monoclinic AsCuFeO<sub>5</sub> (No. 15) was studied in r2SCAN+rVV10, where its calculated electronic band gap equals 1.2 eV.
Within r²SCAN, orthorhombic IrPSe (No. 29) is found to have an exothermicity of the O<sub>2</sub> uptake reaction of 4.61 eV per molecule and a first-step gravimetric O<sub>2</sub> capacity of 13.2 %.
Within r²SCAN, cubic BHf<sub>3</sub>N<sub>3</sub>Zr (No. 221) is found to have a crystal density of 11.53 g/cm3, a cohesive energy per atom of 7.35 eV atom⁻¹ and an electronic DOS g(E<sub>F</sub>) of 0.26 per eV per atom.
Within PBE, orthorhombic B<sub>6</sub>V<sub>2</sub>Y (No. 71) is found to have a net magnetic moment μ of 0.0 μB/atom.
monoclinic CdCl<sub>2</sub>OPb (No. 12) was studied in HSE06, where its mean atomic volume equals 23 Å^3/atom.
Within r2SCAN+rVV10, orthorhombic potassium tetrafluorocuprate(II) (No. 64) is found to have a calculated electronic band gap of 1.3 eV.
Fe3TiO6 (P1) was studied in r2SCAN+U, where its mean atomic volume equals 11 Å^3/atom.
Within PBE, MgP2O6 (I-42m) is found to have a formation energy of -2.4 eV atom⁻¹.
wulfenite (lead molybdate) (No. 88) (species: O2) was studied in r²SCAN, where its O<sub>2</sub> release energy equals 5.51 eV per molecule and its mass of O<sub>2</sub> liberated in step 1 per unit mass of starting material equals 8.7 %.
Within r²SCAN, cubic Hg<sub>3</sub>K (No. 221) is found to have a net magnetic moment μ of 0.0 μB/atom.
monoclinic LiO<sub>4</sub>SbZn (No. 12) was studied in r²SCAN, where its net magnetic moment μ equals 0.0 μB/atom.
tetragonal B<sub>4</sub>OsTa<sub>5</sub> (No. 83) (no spin) was studied in PBE, where its mean atomic volume equals 12 Å^3/atom.
Within r²SCAN, orthorhombic AuMn (No. 31) is found to have a highest magnetic moment on any atom of 4.20 μ_B, a μ<sub>0M</sub> of 0.00 T, a magnitude of the spin polarisation of the Fermi-level density of states of 0.0 % and an E(lowest non-FM order) − E(FM) of -184 meV per magnetic atom. In experiments on AuMn (body-centred tetragonal, c/a < 1, P4/mmm), the ordered moment is 4.2 μB (for Mn).
rhombohedral Cl<sub>2</sub>Mn<sub>3</sub> (No. 166) was studied in HSE06, where its E<sub>g</sub>^HSE06 equals 0.00 eV.
M'-type europium orthotantalate was studied in HSE06, where its E<sub>g</sub>^HSE06 equals 3.50 eV.
Within r²SCAN, monoclinic CuF<sub>6</sub>Mn<sub>2</sub> (No. 14) is found to have an E<sub>compound</sub> − E<sub>competing</sub> phases of 10 meV per atom.
rhombohedral zirconium nitride chloride (No. 166) was studied in r2SCAN+D3, where its calculated monolayer E<sub>g</sub>,dir − E<sub>g</sub> equals 0.26 eV, its monolayer ionization potential equals 6.94 eV, its work function difference ΔΦ between the two faces of a free-standing layer equals 0.00 eV, its calculated bandgap difference ΔE<sub>g</sub> (isolated layer minus bulk crystal) equals 0.14 eV and its areal magnetization of an isolated monolayer equals 0 μB per nm².
monoclinic manganese selenide (No. 9) was studied in r²SCAN, where its formation energy equals -0.9 eV atom⁻¹. Experiment gives MnSe (Fm-3m) a formation enthalpy of -156.5 kJ/mol, or -0.8109 eV/atom (powder, 298 K, Knudsen effusion at 1414-1628 K).
monoclinic Ce<sub>3</sub>O<sub>10</sub>Th<sub>2</sub> (No. 12) was studied in r2SCAN+U, where its mean atomic volume equals 14 Å^3/atom.
MnO<sub>3</sub>V-I was studied in r2SCAN+U, where its crystal density equals 4.82 g/cm3.
Within r2SCAN+U+rVV10, KCrF3 (I4/mcm) is found to have a formation energy of -2.9 eV atom⁻¹.
orthorhombic europium oxychloride (No. 59) was studied in PBE, where its crystal density equals 4.37 g/cm3, its E<sub>compound</sub> − E<sub>competing</sub> phases equals 52 meV per atom, its cohesive energy per atom equals 4.71 eV atom⁻¹ and its electronic DOS g(E<sub>F</sub>) equals 1.36 per eV per atom. When EuOCl (P4/nmm) is measured, the density is 6.42 g/cm³.
monoclinic FeO<sub>6</sub>TeV (No. 6) was studied in PBE, where its mean atomic volume equals 23 Å^3/atom.
Within PBE, LaMg2Ni (Cmcm) is found to have a mean atomic volume of 23 Å^3/atom. In the lab, LaMg2Ni (Cmcm) shows a volume of 22.75 Å³/atom (diffraction).